{"formula": "CuS2Y", "sg": "C2/m, #12", "xc": "SevenNet-l3i5 (machine-learned potential)", "formation energy [eV/atom]": -1.4}
{"formula": "OTi2Zr2", "sg": "P4/mmm, #123", "case": "(110)-plane biaxial strain: +1.6%, cell clamped out of plane", "xc": "WC", "density of states within about 0.2 eV of the Fermi level [states/eV per atom]": 1.129}
{"formula": "Cd4Ni2Pt", "sg": "R-3m, #166", "xc": "SevenNet-l3i5 (machine-learned potential)", "bulk modulus [GPa]": 82}
{"formula": "NiAs-type magnesium telluride", "sg": "P6_3/mmc, #194", "case": "under uniaxial strain of -1% in the [1-100] direction", "xc": "SCAN0", "computed smallest direct gap [eV]": 3.948, "energy relative to the unstrained cell [meV/atom]": 0.602, "uniaxial stress, positive in tension [GPa]": -0.713, "experiment": "unstrained MgTe (F-43m): band gap 3.5 eV (quoted in the Experimental column of Table 1)"}
{"formula": "Au3Ta", "sg": "P-6m2, #187", "xc": "TM", "formation energy [eV/atom]": 0.0}
{"formula": "Ga3SbSe6", "sg": "P2_1/m, #11", "xc": "HSE06+D3(BJ)", "computed smallest direct gap [eV]": 1.531}
{"formula": "ordered Sr0.5Ca0.5O", "sg": "P-3m1, #164", "case": "P-3m1 ordering, 12% unlike pairs", "xc": "DFT-HSE06", "volume [Å³/atom]": 15}
{"formula": "B2 strontium monoselenide", "xc": "MS-B86bl", "volume [Å³/atom]": 28, "experiment": "SrSe (Fm-3m): volume 30.23 Å³/atom (diffraction)"}
{"formula": "orthorhombic caesium lead bromide", "xc": "DFT-r2SCAN", "hole mass (harmonic mean over directions) [m_e]": 1.569, "experiment": "hole mass 0.26 m_e (angle-resolved photoelectron spectroscopy)"}
{"formula": "BaBiO6SbSr", "sg": "F-43m, #216", "xc": "DFT-r2SCAN", "volume [Å³/atom]": 16}
{"formula": "Pt3Rb2S4", "sg": "Fmmm, #69", "case": "(001)-plane biaxial strain: -3%, cell clamped out of plane", "xc": "DFT-r2SCAN", "mean electron effective mass [m_e]": 0.81}
{"formula": "TiAl3-type Pd3In", "sg": "I4/mmm", "case": "-3% biaxial strain in the (001) plane", "xc": "PET-OMat-S (machine-learned potential)", "energy relative to the unstrained cell [meV/atom]": 9.989, "mean in-plane stress, positive in tension [GPa]": -3.415}
{"formula": "ordered SrIn0.75Al0.25", "sg": "Pmm2, #25", "case": "[100], [001] shear strain component = +2.4%", "xc": "BEEF-vdW", "density of states within about 0.2 eV of the Fermi level [states/eV per atom]": 0.574, "energy relative to the unstrained cell [meV/atom]": 0.606, "shear stress [GPa]": 0.222}
{"formula": "ordered Cd0.2Zn0.8Se", "sg": "I-4m2, #119", "xc": "PET-MAD-S 1.6 (machine-learned potential)", "formation energy [eV/atom]": -0.8}
{"formula": "Al2SiSe", "sg": "R-3m", "xc": "TM", "volume [Å³/atom]": 18}
{"formula": "Zn3S2Se", "sg": "P63mc", "case": "at 6 GPa", "xc": "DFT-HSE06", "computed band gap [eV]": 3.1}
{"formula": "CGe6Si3", "sg": "R3m, #160", "xc": "DFT-PBEsol", "volume [Å³/atom]": 20}
{"formula": "cubic caesium lead chloride", "case": "(001)-plane biaxial strain: -3%, cell clamped out of plane", "xc": "GW (G₀W₀@LDA)", "computed smallest direct gap [eV]": 2.596}
{"formula": "Pb3HgS4", "sg": "P-43m", "xc": "SCAN", "computed smallest direct gap [eV]": 1.428}
{"formula": "A15 AuTa3", "case": "ε_biax = -1% in the (111) plane", "xc": "PET-OMat-S (machine-learned potential)", "volume [Å³/atom]": 18, "experiment": "unstrained AuTa3 (Pm-3n): volume 17.78 Å³/atom (diffraction)"}
{"formula": "germanium disulphide", "sg": "P3_121, #152", "xc": "DFT (LDA)", "volume [Å³/atom]": 22, "experiment": "GeS2 (I-42d): volume 22.88 Å³/atom (diffraction)"}
{"formula": "Ir2Nb5Ti", "sg": "P-4m2, #115", "xc": "DFT-PBEsol", "formation energy [eV/atom]": -0.5}
{"formula": "Al4Mn3", "sg": "I4/mmm, #139", "xc": "DFT-PBEsol", "volume [Å³/atom]": 12}
{"formula": "BGaIn2NP3", "sg": "P1, #1", "case": "(010)-plane biaxial strain: +2%, cell clamped out of plane", "xc": "DFT-PBEsol", "computed smallest direct gap [eV]": 0.239}
{"formula": "2H-LiS2Ta", "sg": "P6_3/mmc, #194", "xc": "DFT-PBEsol", "mean electron effective mass [m_e]": 0.46}
{"formula": "Pb7S5Se2", "sg": "C2/m, #12", "case": "ε_biax = -1.5% in the (001) plane", "xc": "DFT-r2SCAN", "computed band gap [eV]": 0.4}
{"formula": "iron monoboride", "sg": "P-6m2, #187", "case": "under uniaxial strain of -0.75% in the [1-100] direction", "xc": "HSE12s", "volume [Å³/atom]": 8, "experiment": "unstrained FeB (Pnma): volume 8.23 Å³/atom (300 K, diffraction)"}
{"formula": "FeGeMn2", "sg": "P4/mmm, #123", "xc": "MACE-MPA-0 (machine-learned potential)", "remark": "without LO-TO splitting", "highest zone-center phonon frequency [cm-1]": 228}
{"formula": "quaternary Heusler AlCoFeTi", "xc": "DFT-r2SCAN", "volume [Å³/atom]": 12}
{"formula": "Ni3Sb4Sr2Zr", "sg": "P-4m2, #115", "xc": "DFT-r2SCAN", "bulk modulus [GPa]": 79}
{"formula": "Br6Ge2Sn", "sg": "C2/m, #12", "xc": "Hartree-Fock", "onset of strong absorption (10 per μm) [eV]": 8.889, "reflectance at 589 nm [%]": 9.499, "refractive index at 589 nm": 1.891, "extinction coefficient at 589 nm": 0.000, "refractive index at 193 nm": 2.141, "extinction coefficient at 193 nm": 0.000}
{"formula": "Ga2GeMgN4", "sg": "Pmm2, #25", "xc": "DFT-r2SCAN", "mean electron effective mass [m_e]": 0.20}